Within DFT-PBE, a sheet of CrCl3 is found to have an ionization potential of 6.7 eV.
GeSSe [P3m1] was studied in PET-OMAD-S+D3(BJ) (machine-learned potential), where its volume equals 19 Å³/atom.
Within DFT (LDA), MgTe [P6_3/mmc] (pressure: 4 GPa) is found to have a lattice constant a of 4.699 Å, a lattice constant c of 5.880 Å, a density of 4.487 g/cm³, a mean distance to the nearest neighbour of 2.713 Å, a shortest distance from Mg to its first shell of neighbours of 2.713 Å and a longest distance from Mg to its first shell of neighbours of 2.940 Å. When MgTe (phase not stated) at ambient pressure is measured, the density is 3.86 g/cm³ (hexagonal).
ordered CuS0.5Se0.5 [P-6m2] (pressure: 3 GPa) was studied in WC, where its volume equals 18 Å³/atom.
Within DFT-PBE, W4TaC5 [P-6m2] is found to have a density of states within about 0.2 eV of the Fermi level of 0.262 states/eV per atom.
Within DFT-r2SCAN, Mn2Hf [P6_3/mmc] (remark: doubtful: it includes the strain energy of another functional's geometry) is found to have a formation energy of 0.0 eV/atom. In the lab, it shows a formation enthalpy of -60.9 kJ/mol (powder, high-temperature direct synthesis calorimetry).
Within DFT-r2SCAN, L12 Pb3La [Pm-3m] ((001) in-plane biaxial strain of +1%) is found to have a volume of 30 Å³/atom. Measurements on unstrained Pb3La (Pm-3m) find a volume of 30.16 Å³/atom (diffraction).
Within revTPSS, Ge3Si2C [Imm2] (pressure: 10 GPa) is found to have a density of states within about 0.2 eV of the Fermi level of 0.108 states/eV per atom.
Within DFT-HSE06, MoSSe [P-6m2] is found to have a calculated band gap of 1.1 eV. Experimentally, MoSSe (P3m1) has an optical gap of 1.78 eV (film, 1 layer, 0 K, photoluminescence of the neutral exciton).
Si3GeSn2 [Imm2] ((001) in-plane biaxial strain of +2%) was studied in MACE-MPA-0 (machine-learned potential), where its energy relative to the unstrained cell equals 4.067 meV/atom and its mean in-plane stress, positive in tension equals 1.249 GPa.
Sn8PtPd [C222] (uniaxially strained by +1.5% along [100]) was studied in DFT-r2SCAN, where its calculated band gap equals 0.0 eV.
ordered Rb0.5K0.5Cl [P4/mmm] (uniaxially strained by +0.5% along [100]) was studied in MACE-MPA-0 (machine-learned potential), where its volume equals 35 Å³/atom.